Calculated properties

DFT-LDA run on Na2Pb2Cl3I3 [P-4m2] finished: calculated lowest direct band-gap energy E_dir = 1.889 eV
GGA-PBE run on wurtzite H4NF finished: calculated lowest direct band-gap energy E_dir = 6.198 eV
PW91 run on tetragonal Cd2TeSe [P-4m2, No. 115] finished: calculated lowest direct band-gap energy E_dir = 0.346 eV
GGA-PBEsol run on LiBO2 [I-42d], -1.5% uniaxial strain along [001] finished: calculated lowest direct band-gap energy E_dir = 7.309 eV [measured: unstrained LiBO2 (P21/c): optical gap = 7.56 eV (vacuum-UV transmission cutoff)]
GGA-PBEsol run on SrCaHf2O6 [I-42m], -3.6% biaxial strain in the (001) plane, other dimensions held finished: calculated lowest direct band-gap energy E_dir = 4.155 eV
HSE06 hybrid DFT run on zinc-blende MgTe finished: calculated lowest direct band-gap energy E_dir = 3.101 eV [measured: band gap = 3.6 eV]
r2SCAN meta-GGA run on 2H-WSSe finished: calculated lowest direct band-gap energy E_dir = 1.844 eV [measured: WSSe (alloy, P63/mmc): optical gap = 1.77 eV (1 layer, micro-photoluminescence peak)]
HSE06@PBE run on tetragonal NbTaMgO6 [P-421m, No. 113] finished: calculated lowest direct band-gap energy E_dir = 4.362 eV
revPBE+D3(BJ) run on Zn2InAl3O8 [Cm] finished: calculated lowest direct band-gap energy E_dir = 1.638 eV
mBJ run on chalcopyrite SnCdSb2, (001) in-plane biaxial strain of -0.75% (remark: doubtful: the gap is so narrow that the bands may be crossed or inverted) finished: calculated lowest direct band-gap energy E_dir = 0.142 eV
HSE06 hybrid DFT run on monoclinic SnGeSb8Te14 [P2/m, No. 10] (remark: doubtful: the step to a band edge, which was taken from another method's bands, may not hold here) finished: calculated lowest direct band-gap energy E_dir = 0.208 eV
PBEsol+D3 run on orthorhombic Na2SiO3 [Cmc21, No. 36], (010) in-plane biaxial strain of +2.4% finished: calculated lowest direct band-gap energy E_dir = 4.237 eV
r²SCAN0 run on Cd2Hg2ZnSe5 [Imm2], on the lattice of Cd2Hg2ZnS5 finished: calculated lowest direct band-gap energy E_dir = 2.059 eV
GGA-PBE run on cubic RbO4I [F-43m, No. 216], under 3 GPa (remark: doubtful) finished: calculated lowest direct band-gap energy E_dir = 1.911 eV
PBE0@PBE run on monoclinic ZnSiS3 [Cc, No. 9], uniaxial strain ∥ [001]: +1.5% finished: calculated lowest direct band-gap energy E_dir = 4.394 eV
HSE06@PBE run on orthorhombic SnGeO4 [Cmmm, No. 65], (001) in-plane biaxial strain of +1% finished: calculated lowest direct band-gap energy E_dir = 2.248 eV